Calculated properties

Experimentally, BaTiO3 (R3m) at ambient pressure has a volume of 12.84 Å³/atom (diffraction). According to PET-OMAD-S (machine-learned potential), rhombohedral BaTiO3 (at 4 GPa) has a mean atomic volume of 12.4 Å³ per atom.
At the r2SCAN meta-GGA level, PbPtO4 (I4_1md) shows a mean atomic volume of 12.4 Å³ per atom.
According to N12, Pt5Ge (P-1) has a mean atomic volume of 15.1 Å³ per atom.
In the lab, unstrained NaYO2 (C2/c) shows a volume of 13.62 Å³/atom (diffraction). At the BLYP level, NaYO2 (P6_3/mmc) (-1% uniaxial strain along [11-20]) shows a mean atomic volume of 14.7 Å³ per atom.